{"compound": "cubic LaH2", "method": "RPBE", "remark": "doubtful: it includes the strain energy of another functional's geometry", "heat of formation [eV atom⁻¹]": -0.56, "measured": "formation enthalpy = -207.5 kJ/mol"}
{"compound": "NiPtSiGe(001) surface", "space_group": "No. 4", "system": "film thickness 14.1 Å", "method": "r2SCAN", "density of states within about 0.2 eV of the Fermi energy [states/eV per atom]": 0.338}
{"compound": "tungsten niobium molybdenum carbide (W4NbMoC6)", "space_group": "No. 8", "method": "SevenNet-l3i5 (machine-learned potential)", "heat of formation [eV atom⁻¹]": -0.19}
{"compound": "In", "space_group": "I4/mmm", "system": "(001) surface, 9.1 Å film", "method": "PBE", "surface energy σ [J m⁻²]": 0.39, "measured": "In (I4/mmm): mean surface energy = 0.63 J/m² (generally measured just below the melting point)"}
{"compound": "Cd3ZnS3Se", "space_group": "No. 38", "method": "Stillinger-Weber (force field)", "bulk modulus K [GPa]": 65}
{"compound": "magnesium cadmium aluminum oxide (MgCdAl4O8)", "space_group": "No. 216", "system": "neutral Mg antisite on the Al site, 28-atom supercell, referenced to the pure elements", "method": "PBEsol", "formation enthalpy [eV]": 3.18}
{"compound": "CrPS4", "space_group": "No. 12", "system": "two-dimensional structure, 1-layer-thick film", "method": "HSE03", "remark": "doubtful: the run may have ended in a false, metastable or unconverged electronic or spin state", "calculated band gap [eV]": 1.94, "measured": "bulk CrPS4 (C2/m): optical gap = 1.4 eV (optical absorption edge)"}
{"compound": "NiIr3 intermetallic", "space_group": "No. 221", "method": "LDA", "heat of formation [eV atom⁻¹]": 0.11}
{"compound": "TiHfLaKO6", "space_group": "No. 216", "method": "PBE", "direction-averaged optical dielectric constant": 5.605, "mean long-wavelength refractive index": 2.367, "Δn (n_e − n_o)": 0.000}
{"compound": "As", "space_group": "No. 64", "system": "two-dimensional structure, 1-layer-thick film", "method": "r²SCAN+D3(BJ)", "cleavage energy E_cl [J m⁻²]": 0.46}
{"compound": "2H-WS2", "space_group": "P63/mmc", "system": "neutral S-on-W antisite, 24-atom cell, W-rich", "method": "optB88-vdW", "remark": "doubtful: it includes the strain energy of another functional's geometry", "formation enthalpy [eV]": 7.45}
{"compound": "tantalum niobium carbide (Ta6NbC7)", "space_group": "No. 71", "system": "Hf atom occupying a Ta lattice site (site 3 of 3), dopant: Hf, 8.33%", "method": "rev-vdW-DF2", "density of states within about 0.4 eV of the Fermi energy [states/eV per atom]": 0.316}
{"compound": "LiCd intermetallic", "space_group": "No. 227", "system": "(111) surface plane, film thickness 11.2 Å", "method": "PET-OMAD-S (machine-learned potential)", "surface energy σ [J m⁻²]": 0.68}
{"compound": "scandium aluminum nitride (ScAlN2)", "space_group": "No. 166", "system": "(10-10) surface plane, film thickness 5.3 Å", "method": "PBEsol", "ionization energy [eV]": 4.54}
{"compound": "open-framework Si (Si24)", "space_group": "No. 63", "system": "(001) surface plane, H-terminated 19.0 Å slab", "method": "HSE06", "calculated band gap [eV]": 1.12, "measured": "bulk Si (Si24, orthorhombic, Cmcm): band gap = 1.3 eV (direct, approximate value)"}
{"compound": "manganese oxide (MnO)", "system": "(110)-oriented film, approximately 9 Å thick, with Fe on the outermost Mn sites", "method": "PBE", "WF [eV]": 3.76}
{"compound": "Sc2GeSiO7", "space_group": "Cm", "method": "HSEsol", "calculated band gap [eV]": 6.46}
{"compound": "potassium indium sulfide (KInS2)", "space_group": "No. 122", "system": "(110) surface plane, film thickness 5.1 Å", "method": "PBEsol", "ionization energy [eV]": 5.14}
{"compound": "SnMg2GeO6", "space_group": "No. 146", "system": "Sb atom occupying a Sn lattice site, 1/4 substitution", "method": "PBEsol", "cell spin magnetic moment [Bohr magnetons]": 0.926, "largest atomic spin magnetic moment [Bohr magnetons]": 0.227}
{"compound": "AgAl3", "space_group": "P4/mmm", "system": "under -1% of biaxial strain in the (001) plane", "method": "RPBE+D3", "density of states within about 0.4 eV of the Fermi energy [states/eV per atom]": 0.345}
{"compound": "HfO2", "space_group": "Pca21", "method": "PBEsol", "lattice parameter a [Å]": 5.228, "length of lattice vector b [Å]": 5.017, "c-axis length [Å]": 5.042}
{"compound": "gold cadmium antimonide (AuCdSb)", "space_group": "No. 216", "method": "LDA", "density of states within about 0.2 eV of the Fermi energy [states/eV per atom]": 0.272, "mean magnitude of the group velocity on the Fermi surface [10⁵ m/s]": 9.416}
{"compound": "BiSb5Se2Te7", "space_group": "No. 8", "system": "two-dimensional structure, 2 monolayers", "method": "r²SCAN+rVV10", "hole effective mass (harmonic mean over directions) [m_e]": 1.102}
{"compound": "hafnium tantalum carbide (HfTaC2)", "space_group": "No. 166", "system": "(10-10) surface plane, film thickness 5.6 Å", "method": "PBE", "density of states within about 0.2 eV of the Fermi energy [states/eV per atom]": 0.558}
{"compound": "Ga2TeS", "space_group": "No. 160", "system": "two-dimensional structure, 2 monolayers", "method": "r²SCAN+D3(BJ)", "hole effective mass (harmonic mean over directions) [m_e]": 0.192}
{"compound": "niobium tungsten sulfide (NbWS4)", "space_group": "No. 8", "system": "two-dimensional structure, 2 monolayers", "method": "PBE+D3(BJ)", "density of states within about 0.2 eV of the Fermi energy [states/eV per atom]": 0.459}
{"compound": "tungsten molybdenum selenide (WMoSe4)", "space_group": "No. 51", "system": "two-dimensional structure, 2 monolayers", "method": "HSE06@PBE", "electron affinity χ [eV]": 3.52}
{"compound": "tantalum niobium nitride (Ta5NbN6)", "space_group": "No. 189", "system": "(10-10) surface plane, film thickness 4.5 Å", "method": "MACE-MPA-0 (machine-learned potential)", "surface energy σ [J m⁻²]": 2.50}
{"compound": "scandium vanadium nitride (Sc2VN3)", "space_group": "No. 164", "method": "LDA", "density of states within about 0.2 eV of the Fermi energy [states/eV per atom]": 0.267, "VRH shear modulus G [GPa]": 196.6, "modulus of elasticity (Hill average) [GPa]": 476.4, "C11 [GPa]": 525.5, "C12 [GPa]": 145.7, "C13 [GPa]": 150.1}
{"compound": "gadolinium yttrium nitride (GdYN2)", "space_group": "No. 123", "method": "SevenNet-0 (machine-learned potential)", "VRH shear modulus G [GPa]": 84.60, "modulus of elasticity (Hill average) [GPa]": 213.2, "C11 [GPa]": 259.2, "C12 [GPa]": 90.04, "C13 [GPa]": 91.50, "C33 [GPa]": 266.7}
{"compound": "MoW3S6Se2", "space_group": "No. 8", "system": "two-dimensional structure, 2 monolayers", "method": "HSE06@PBE", "calculated smallest valence-to-conduction band gap at the same k-point [eV]": 1.941}
{"compound": "C49 TiSi2", "space_group": "No. 63", "method": "optB88-vdW", "density of states within about 0.2 eV of the Fermi energy [states/eV per atom]": 0.273}